Simulation summary

Compound  Symmetry  measured  Theory  Result
Fe2GaO4  Imma  Fe2GaO4 (spinel, Fd-3m): saturation moment per atom 0.679 μB (quenched)  PBE+U  net magnetization 0.14 Bohr magnetons per atom
B1 PbSe  -  shear modulus 25.4 GPa, Young's modulus 65.2 GPa (300 K, from measured sound speeds, ultrasonic pulse-echo), C11 123.7 GPa (300 K), C12 19 GPa (cubic), C44 16 GPa (cubic)  DFT-PBE  GH 27.33 GPa; Hill Young's modulus EH 68.66 GPa; C11 116.0 GPa; C12 12.44 GPa; C44 17.30 GPa